Computed values

| formula | symmetry | case | functional | remark | result | observed |
|---|---|---|---|---|---|---|
| O2 Se1 | #135 | +2.25% [110]/[001] shear strain | rVV10 | without LO-TO splitting | highest-frequency Γ mode without LO–TO splitting 867 1/cm | - |
| C2 Ge2 Mn3 V1 | #156 | - | PET-OMat-S (machine-learned potential) | - | second-order elastic constant C44 75.56 GPa; ν_H 0.306; v_L (polycrystal) 6.101 km s⁻¹; aggregate shear-wave velocity V_S 3.226 km s⁻¹; Debye temperature from elastic constants 477.6 K | - |
| Al1 Ga3 N2 Sb2 | #156 | - | HSE06 | without LO-TO splitting | highest-frequency Γ mode without LO–TO splitting 684 1/cm | - |
| Ag1 Au1 In4 | #123 | using the NiAuIn4 cell parameters | WC | - | theoretical band-gap energy 0.00 eV | - |
| Ag3 Cu1 S2 | #166 | - | r2SCAN | without LO-TO splitting | highest-frequency Γ mode without LO–TO splitting 430 1/cm | - |
| Al1 B4 Zr1 | #51 | m/n superlattice, m = 2, n = 2 | PET-MAD-S 1.6 (machine-learned potential) | - | ΔE_f -0.49 eV per atom | - |
| Mg1 N1 Sc1 Ti2 | #123 | - | PBEsol | without LO-TO splitting | highest-frequency Γ mode without LO–TO splitting 571 1/cm | - |
| RbCsSe | P4/nmm | - | AM05 | - | hole effective mass (harmonic mean over directions) 1.966 mₑ | - |
| AlB2N3 | Cmc21 | at 4 GPa | GW (G0W0@r2SCAN) | - | theoretical band-gap energy 6.15 eV | - |
| Cs2ZnGeTe4 | I-42m | - | vdW-DF-C09 | - | hole effective mass (harmonic mean over directions) 0.448 mₑ | - |
| Al4 As3 Sb1 | #221 | - | LDA | - | B_0 83 GPa | - |
| K2 Li2 O4 Pt1 | #12 | - | r2SCAN+D3(BJ)-ATM | - | theoretical direct band gap 1.847 eV | - |
| Al4 Ba1 Ca1 Pd2 | #38 | - | PBEsol | - | lowest ω_opt(Γ) (< 0 if imaginary) 85.23 1/cm; EPC constant λ 0.321; electronic MFP λ_e (T = 300 K) 8.822 nm | - |
| Bi2 Ga4 Ge1 Se1 | #121 | - | r2SCAN | - | density ρ 6.331 g/cm³; mean nearest-neighbour (NN) spacing 2.552 Å; cell parameter a 6.050 Å; unit-cell parameter c 12.16 Å; average distance from the Bi site to its 4 nearest neighbors 2.700 Å | - |
| O4 Pb3 | #55 | +3% strain applied along the [010] axis | r2SCAN | - | static k value 24.2 | unstrained O4 Pb3 (P42/mbc): static permittivity 17.8 (at 400 MHz) |
| GeBi2Te4 | R-3m | -1% uniaxial strain along [0001] | rVV10 | - | volume 33.7 Å3/atom | unstrained GeBi2Te4 (R-3m): volume 29.61 Å³/atom (diffraction) |
| Al2 Ga1 In1 P2 Sb2 | #3 | - | MACE-MPA-0 (machine-learned potential) | - | volume 26.3 Å3/atom | - |
| Ba1 O2 Zn1 | #63 | biaxially strained by +2% in the (010) plane | r2SCAN | - | elastic strain energy 6.174 meV/atom; average of the two in-plane principal stresses (tension taken as positive) 3.307 GPa | - |
| diamond (C) | - | +2.4% strain applied along the [111] axis | HSE06+BSE | - | index of refraction at 589 nm (excitons included) 2.517 | unstrained C (diamond, Fd-3m): refractive index 2.42 (average index) |
| Nb2O5 | C2/m | +1.6% uniaxial strain along [100], other dimensions held | HSE06 | - | theoretical direct band gap 4.095 eV | unstrained Nb2O5 (orthorhombic, Pbam): band gap 3.5 eV |
| Pb2 S3 Tl2 | #12 | biaxially strained by -1% in the (001) plane | r2SCAN+rVV10 | - | volume 27.5 Å3/atom | - |
| Ir1 O4 Pd1 | #65 | - | PBEsol | - | lowest ω_opt(Γ) (< 0 if imaginary) -127.9 1/cm | - |
| Nb3 Sc1 Zr2 | #189 | - | PBEsol+DMFT | - | theoretical band-gap energy 0.00 eV | - |
| CaScZn4 | Pmmm | +2% biaxial strain in the (001) plane | r2SCAN | - | largest Ca–ligand distance in the first coordination shell 3.405 Å; ε_⊥ (normal to the (001) plane) -1.028 % | - |